DFT results

Ge2Te3 [P-3]; HSE06 hybrid DFT; calculated bandgap 1.98 eV
PdTiTe2 [P-3m1]; r2SCAN+rVV10; calculated bandgap 0.00 eV
Ag2InAlO4 [P-3m1]; DD-RSH-CAM with spin-orbit coupling; calculated bandgap 2.75 eV
Cs2AsTe3 [P21/c]; r2SCAN+rVV10; calculated bandgap 1.03 eV
Y4TiN4 [R-3m]; HSE06 hybrid DFT; calculated bandgap 0.00 eV
magnesium metaniobate [P42/mnm]; HSE06 hybrid DFT; calculated bandgap 3.60 eV [expt.: MgNb2O6 (Pbcn): optical gap 4.2 eV (single crystal, 15 K, optical absorption edge)]
Zn2GeSiN4 [P21]; HSE06 hybrid DFT; calculated bandgap 4.16 eV
Sr2GdTaO6 [P21/c]; HSE06 hybrid DFT; calculated bandgap 5.29 eV
CaSiTeO6 [P312]; HSEsol; calculated bandgap 5.74 eV
Ba8La15LuO32 [R-3m]; HSE06 hybrid DFT; calculated bandgap 4.79 eV
CdIn2SnAs4 [I-42m]; HSEsol; calculated bandgap 0.33 eV
wurtzite-stannite Cu2CdSiS4; r2SCAN+rVV10; calculated bandgap 1.45 eV [expt.: band gap 2.45 eV (orthorhombic)]
Zr4CoNi [I422]; r2SCAN meta-GGA; calculated bandgap 0.00 eV
Na2Zn2Si2O7 [Ama2]; HSE06 hybrid DFT; calculated bandgap 5.35 eV
Ca2HgZnTe4 [I-42m]; HSE06 hybrid DFT; calculated bandgap 1.75 eV
BaIn2Te2S2 [Cccm]; an optimally tuned hybrid with spin-orbit coupling; calculated bandgap 2.93 eV
Rh2CuSb [Fm-3m]; r2SCAN+rVV10; calculated bandgap 0.00 eV
Ti3Sn2O10 [P42/mnm]; HSE06 hybrid DFT; calculated bandgap 3.48 eV
NaTaS2 [P63/mmc]; DD-RSH-CAM with spin-orbit coupling; calculated bandgap 1.06 eV
MnGa7Al24N32 [Cm]; r2SCAN meta-GGA; calculated bandgap 0.42 eV
YSb3Se6 [P21/m]; G0W0 with spin-orbit coupling; calculated bandgap 1.07 eV
Zn2AlO2N [Cmc21]; HSE06 hybrid DFT; calculated bandgap 3.28 eV
wurtzite gallium mononitride; HSE06 hybrid DFT; calculated bandgap 3.25 eV [expt.: band gap 3.44 eV (direct)]
stannite-type AZTS; DD-r2SCANH with spin-orbit coupling; calculated bandgap 1.54 eV
SnGe2O6 [C2/c]; evGW0; calculated bandgap 5.49 eV
Ba2CuO3 [Immm]; r2SCAN+rVV10; calculated bandgap 0.92 eV
CdAlSbSe [R3m]; r2SCAN meta-GGA; calculated bandgap 0.89 eV
Hg16Cd15AuO16Se16 [P1]; HSE06 hybrid DFT; calculated bandgap 0.27 eV
β-trisilicon tetranitride [P63/m], treated as non-magnetic; r2SCAN meta-GGA; calculated bandgap 4.99 eV [expt.: Si3N4 (amorphous): band gap 5.0 eV (stoichiometric)]
pyrochlore Y2Ti2O7 [Fd-3m], no spin; r2SCAN+rVV10; calculated bandgap 3.30 eV
La35YMo6O72 [P1]; HSE06 hybrid DFT; calculated bandgap 3.72 eV
samarium scandium oxide [Ibca]; r2SCAN meta-GGA (remark: 4f levels left out); calculated bandgap 4.09 eV [expt.: SmScO3 (Pnma): band gap 5.55 eV (film, ellipsometry)]